TaHf₅C₄Si₂ (P-3m1) by PET-OMat-S (machine-learned potential) -> volume 14.3 Å³ per atom
Pb₃HfTi₂O₉ (P-3m1) by PBE -> calculated band gap 2.13 eV
PbSnO3 (P4mm) by B3LYP -> calculated smallest direct gap 4.098 eV [experiment: PbSnO3 (Fd-3m): band gap = 2.8 eV (powder, UV-vis diffuse reflectance)]
TiWRh₂ (P4/mmm), +0.8% biaxial strain in the (001) plane by PBE -> density of states within about 0.2 eV of the Fermi level 0.900 states/eV per atom, mean Fermi velocity 3.707 10⁵ m/s, energy relative to the unstrained cell 2.275 meV/atom, mean in-plane stress, positive in tension 2.991 GPa
Li₄NbO₄ (I4/m), +1.5% uniaxial strain along [100] by PBEsol -> energy relative to the unstrained cell 0.483 meV/atom, uniaxial stress, positive in tension 1.188 GPa
tungsten carbide (WC) (R3m) by rev-vdW-DF2 -> formation energy 0.00 eV per atom [experiment: WC (hexagonal, P-6m2): formation enthalpy = -9.1 kcal/mol]
LuO2 (P4/nmm) by r²SCAN -> density 10.71 g/cm³, mean distance to the nearest neighbour 2.276 Å, lattice constant a 3.195 Å, lattice constant c 6.291 Å, mean distance from the O site to its first shell of neighbours 2.309 Å
GeZrO₄ (Cmmm), -1% uniaxial strain along [010] by GW (G0W0 from LDA) -> calculated smallest direct gap 3.137 eV
ordered AlP₀.₇₅As₀.₂₅ (Cm) by SCAN (remark: doubtful) -> mean electron effective mass 0.32 electron masses
Mg₂HfSnO₆ (R3) by PBE (remark: doubtful) -> hole mass (harmonic mean over directions) 2.532 m_e
KNa₇Co₂O₆ (C2/m) by PBE+U -> largest spin moment on one atom 2.560 μB
HfZrO₃Se (Pmm2) by PBE (remark: doubtful: it relaxed to a cell whose proportions differ from the given one's by over 8%) -> hole mass (harmonic mean over directions) 1.148 m_e